Task: estimate the r2SCAN+rVV10 result for Ga4Ti2Y (No. 139).
Answer: cell volume per atom 17.5 A^3/atom
In experiments on it, the volume is 17.65 Å³/atom (diffraction).